KAu5 (P6/mmm): theory against experiment

Lattice constant a
- calculated, DFT (LDA): 5.599 Å
- calculated, DFT-PBE: 5.814 Å
- calculated, DFT-r2SCAN: 5.739 Å
- calculated, DFT-PBEsol: 5.674 Å
- experiment: 5.663 Å (diffraction)

Lattice constant c
- calculated, DFT (LDA): 4.442 Å
- calculated, DFT-PBEsol: 4.469 Å
- calculated, DFT-PBE: 4.521 Å
- experiment: 4.483 Å (diffraction)

Volume
- calculated, r2SCAN+rVV10: 20.96 Å³/atom
- calculated, DFT-PBE: 22.09 Å³/atom
- calculated, PET-OMAD-S (machine-learned potential): 20.7 Å³/atom
- calculated, MACE-MPA-0 (machine-learned potential): 22.29 Å³/atom
- calculated, DFT (LDA): 20.08 Å³/atom
- calculated, SCAN: 21.17 Å³/atom
- calculated, DFT-PBEsol: 20.78 Å³/atom
- calculated, PET-OMat-S (machine-learned potential): 22.2 Å³/atom
- calculated, DFT-r2SCAN: 21.39 Å³/atom
- experiment: 20.75 Å³/atom (diffraction)